| formula | symmetry | case | expt. | method | remark | result |
|---|---|---|---|---|---|---|
| ZnTe | F-43m, no. 216 | - | shear modulus = 23.5 GPa, Young's modulus = 61.1 GPa, C11 = 71.3 GPa (300 K), C12 = 40.7 GPa (cubic), C44 = 31.2 GPa (300 K) | bond-order (force field) | - | modulus of rigidity (Hill average) 20.99 GPa; modulus of elasticity (Hill average) 56.24 GPa; C11 78.29 GPa; C12 48.36 GPa; C44 26.34 GPa |
| Cd4SSe2Te | Pm | - | - | Stillinger-Weber (force field) | - | modulus of rigidity (Hill average) 29.16 GPa; modulus of elasticity (Hill average) 73.67 GPa; Poisson's ratio (Hill) 0.263; polycrystalline longitudinal elastic wave velocity vl 4.022 km s⁻¹; polycrystalline shear wave velocity 2.280 km s⁻¹; elastic-constant Debye temperature TD 247.4 K |
| CrAu7 | Fm-3m, no. 225 | - | - | PET-OMat-S (machine-learned potential) | - | modulus of rigidity (Hill average) 19.55 GPa; modulus of elasticity (Hill average) 54.48 GPa; C11 100.1 GPa; C12 77.52 GPa; C44 28.25 GPa; Poisson's ratio (Hill) 0.393 |
| NaZnP | P4/nmm, no. 129 | - | - | GGA-PBE | - | modulus of rigidity (Hill average) 26.57 GPa; modulus of elasticity (Hill average) 66.62 GPa; C11 104.8 GPa; C12 9.53 GPa; C13 24.03 GPa |
| Mg2SnO4 | Pbam | - | Mg2SnO4 (spinel, Fd-3m): longitudinal speed of sound = 6.83 km/s (polycrystal) | GGA-PBE | - | modulus of rigidity (Hill average) 76.82 GPa; modulus of elasticity (Hill average) 192.7 GPa; relative energy vs. the Imma polymorph 41.53 meV/atom; Poisson's ratio (Hill) 0.254; polycrystalline longitudinal elastic wave velocity vl 6.992 km s⁻¹ |
| TiCuAl2 | R3m, no. 160 | - | - | PET-OMat-S (machine-learned potential) | - | modulus of rigidity (Hill average) 37.83 GPa; modulus of elasticity (Hill average) 100.9 GPa; C11 140.5 GPa; C12 98.49 GPa; C13 48.00 GPa; C33 246.1 GPa |
| orthorhombic InS | - | starting from orthorhombic Pnnm | - | GGA-PBEsol | - | modulus of rigidity (Hill average) 20.63 GPa; modulus of elasticity (Hill average) 51.32 GPa; Poisson's ratio (Hill) 0.244; polycrystalline longitudinal elastic wave velocity vl 3.392 km s⁻¹; polycrystalline shear wave velocity 1.974 km s⁻¹ |
| LaYAl2O6 | P-3m1 | - | - | MACE-MPA-0 (machine-learned potential) | - | modulus of rigidity (Hill average) 35.35 GPa; modulus of elasticity (Hill average) 98.24 GPa; C11 149.6 GPa; C12 137.7 GPa; C13 133.7 GPa; C33 268.8 GPa |
| zinc blende CdSe | F-43m, no. 216 | - | CdSe (F-43m): Young's modulus = 53 GPa (film, on GaSb (211)B substrate, nanoindentation); CdSe (P63mc): shear modulus = 15.29 GPa (polycrystal, 295 K, from pulse-echo speeds of sound) | MACE-MPA-0 (machine-learned potential) | - | modulus of rigidity (Hill average) 12.49 GPa; modulus of elasticity (Hill average) 33.83 GPa; ΔE relative to the WZ phase 3.15 meV/atom |
| Te | P3121 | - | shear modulus = 16 GPa (trigonal), Young's modulus = 41 GPa, C11 = 33 GPa (single crystal), C12 = 8.6 GPa (trigonal, single crystal, constant electric field), C13 = 25.7 GPa (single crystal), C33 = 72.2 GPa (trigonal, single crystal) | GGA-PBEsol | doubtful | modulus of rigidity (Hill average) 23.44 GPa; modulus of elasticity (Hill average) 57.95 GPa; C11 53.78 GPa; C12 13.13 GPa; C13 33.74 GPa; C33 88.32 GPa |
| HfV3N4 | P4/mmm, no. 123 | - | - | SevenNet-l3i5 (machine-learned potential) | - | modulus of rigidity (Hill average) 56.56 GPa; modulus of elasticity (Hill average) 161.6 GPa; C11 464.9 GPa; C12 388.6 GPa; C13 242.9 GPa; C33 723.7 GPa |
| LiCuAl2 | P-3m1, no. 164 | - | - | PET-MAD-S 1.6 (machine-learned potential) | - | modulus of rigidity (Hill average) 30.26 GPa; modulus of elasticity (Hill average) 71.25 GPa; C11 142.6 GPa; C12 -3.36 GPa; C13 -1.31 GPa; C33 73.33 GPa |
| Hg6SSe4Te | P3m1, no. 156 | - | - | Stillinger-Weber (force field) | - | modulus of rigidity (Hill average) 17.71 GPa; modulus of elasticity (Hill average) 47.64 GPa; C11 75.20 GPa; C12 39.08 GPa; C13 37.34 GPa; C33 82.18 GPa |
| α-quartz GeO2 | P3221, no. 154 | - | C11 = 68.1 GPa (single crystal, Brillouin scattering), C12 = 22 GPa (single crystal, Brillouin scattering), C13 = 32 GPa (single crystal, Brillouin scattering), C33 = 118 GPa (single crystal, Brillouin scattering); GeO2 (amorphous): shear modulus = 18 GPa; GeO2 (amorphous, vitreous): Young's modulus = 43.3 GPa (298 K) | PET-OMat-S (machine-learned potential) | - | modulus of rigidity (Hill average) 27.57 GPa; modulus of elasticity (Hill average) 66.46 GPa; C11 60.93 GPa; C12 18.31 GPa; C13 23.19 GPa; C33 96.18 GPa |
| B6N5P | Cm | - | - | GFN1-xTB (tight binding) | - | modulus of rigidity (Hill average) 271.5 GPa; modulus of elasticity (Hill average) 633.5 GPa; Poisson's ratio (Hill) 0.167; Vickers hardness predicted by an empirical model 41.00 GPa; polycrystalline longitudinal elastic wave velocity vl 14.27 km s⁻¹ |
| spinel Zr3N4 | - | - | Zr3N4 (Pnma): Young's modulus = 171.5 GPa (film, mean of five paired hardness and modulus readings) | MACE-MPA-0 (machine-learned potential) | - | modulus of rigidity (Hill average) 61.14 GPa; modulus of elasticity (Hill average) 164.4 GPa; C11 230.9 GPa; C12 148.3 GPa; C44 79.53 GPa; Poisson's ratio (Hill) 0.344 |